Computed values

According to PBE, sodium indium zirconium oxide (NaInZr2O6) in P4/mmm (remark: doubtful: it includes the strain energy of another functional's geometry) has a formation energy of -2.4 eV per atom.
According to HSE03, rhodium tantalum oxide (RhTa3O8) in P2/m has a theoretical band gap of 0.0 eV.
At the LDA level, tantalum vanadium sulfide (TaVS5) in Pm (at 1.5 GPa) shows a volume of 19 Å³ per atom.
According to PBE, α-Si3N4 in P31c (+2.4% uniaxial strain along [11-20]) has a lattice constant a of 7.840 Å, a lattice constant c of 5.653 Å, a density of 3.051 g/cm³, a mean distance to the nearest neighbour of 1.750 Å, a shortest distance from N to its first shell of neighbours of 1.738 Å and a longest distance from N to its first shell of neighbours of 1.778 Å. In the lab, unstrained Si3N4 (α, P31c) shows a = 7.818, c = 5.591 Å (single crystal, X-ray diffraction) and a density of 3.19 g/cm³ (powder, X-ray density, X-ray diffraction).
At the r2SCAN level, a two-dimensional crystal of Mo2ReS3Se3 (+1.5% biaxial strain in its plane) shows a mean distance to the nearest neighbour of 2.441 Å, a height between the outermost atoms of 3.297 Å, a shortest distance from Se to its first shell of neighbours of 2.526 Å and a longest distance from Se to its first shell of neighbours of 2.553 Å.
At the HSE06 level, a two-dimensional crystal of HfSnS2Se2 (+6% biaxial strain in its plane) shows a theoretical smallest direct gap of 0.729 eV.
At the PBE level, CoCu intermetallic in P-6m2 shows a magnetic moment of 0.8 μB per atom.
At the rev-vdW-DF2 level, Pb2Si3C4Ge in R3m shows a volume of 15 Å³ per atom.
According to PBEsol, MgCd3S2Se2 in Amm2 (on the lattice of MgZn3S2Se2) has a mean distance to the nearest neighbour of 2.425 Å and a mean distance from the Cd site to its 4 nearest neighbours of 2.493 Å.
At the SCAN level, a two-dimensional crystal of BiSbSe2Te (-2% biaxial strain in its plane) shows an electron affinity of 4.6 eV.
At the PET-OMAD-S (machine-learned potential) level, CuAu-type InGaAs2 shows a volume of 25 Å³ per atom.
According to PET-MAD-S 1.6 (machine-learned potential), zirconium tantalum nitride (ZrTaN2) in P-6m2 (-1.5% uniaxial strain along [11-20]) has a lowest optical phonon at the zone centre (negative if imaginary) of 154.9 cm⁻¹.
At the MACE-MPA-0 (machine-learned potential) level, Mg2Mn3AlSe8 in R-3m shows a shear modulus (Hill average) of 16.68 GPa, a Young's modulus (Hill average) of 45.71 GPa, an elastic constant C11 of 90.98 GPa, an elastic constant C12 of 46.47 GPa, an elastic constant C13 of 38.70 GPa and an elastic constant C33 of 98.27 GPa.
At the r2SCAN level, cadmium(II) selenide in P6_3/mmc shows an energy relative to the wurtzite structure of 138.9 meV/atom.
At the PET-OMat-S (machine-learned potential) level, FeCo2NiB2 in Cm (+2% biaxial strain in the (001) plane, other dimensions held) shows an energy relative to the unstrained cell of 11.77 meV/atom and a mean in-plane stress, positive in tension of 10.15 GPa.
At the Stillinger-Weber (force field) level, CdZnSSe in P3m1 (at 2 GPa) shows a lowest optical phonon at the zone centre (negative if imaginary) of 57.54 cm⁻¹.
At the PBE+D3(BJ) level, Sn4S3Se5 in Cm (+1% biaxial strain in the (100) plane) shows a volume of 25 Å³ per atom.
According to PBEsol, potassium tantalum vanadium oxide (K2TaVO6) in Amm2 (-0.75% biaxial strain in the (001) plane) (remark: doubtful) has a hole mass (harmonic mean over directions) of 1.516 m_e.
According to PBEsol, a two-dimensional crystal of InSbSe2Te (on the lattice of BiSbSe2Te) has a mean distance to the nearest neighbour of 2.818 Å, a height between the outermost atoms of 6.694 Å and a mean distance from the In site to its 6 nearest neighbours of 2.902 Å.
At the PBE+D3(BJ) level, tungsten molybdenum telluride (WMo3Te8) in Pm shows a density of states within about 0.4 eV of the Fermi level of 0.352 states/eV per atom.
At the PBEsol level, sodium tin tungsten oxide (Na2SnWO6) in R-3 (remark: without LO-TO splitting) shows a highest zone-center phonon of 896 cm⁻¹.
According to MACE-MPA-0 (machine-learned potential), HfZr4N5 in C2/m (remark: without LO-TO splitting) has a highest zone-center phonon of 488 cm⁻¹.
At the LDA level, CaNbO2S in P4/mmm shows a density of 4.312 g/cm³, a mean distance to the nearest neighbour of 2.228 Å, a lattice constant a of 3.938 Å, a lattice constant c of 4.892 Å and a mean distance from the Ca site to its 12 nearest neighbours of 3.022 Å.
At the PBE level, magnesium dititanate in Cmc2_1 shows a theoretical smallest direct gap of 2.811 eV. Experiment gives MgTi2O5 (alloy, Cmcm) a band gap of 3.4 eV.